Calculated properties

DFT-PBEsol gives VTaSi2 (vanadium tantalum silicide) (Pmmm, #47) a cell volume per atom of 14.1 A^3/atom.
PET-OMAD-S (machine-learned potential) predicts that Sr2InTaO6 (strontium indium tantalum oxide) (Fm-3m, #225) has a cell volume per atom of 13.6 A^3/atom. As measured, it has a volume of 13.84 Å³/atom (diffraction).
SevenNet-0 (machine-learned potential) predicts that Mn2CoNiP2 (manganese cobalt nickel phosphide) (P21/m, #11) has a cell volume per atom of 11.3 A^3/atom.
DFT (LDA) predicts that Al2NAs (P3m1, #156) has a cell volume per atom of 15.5 A^3/atom.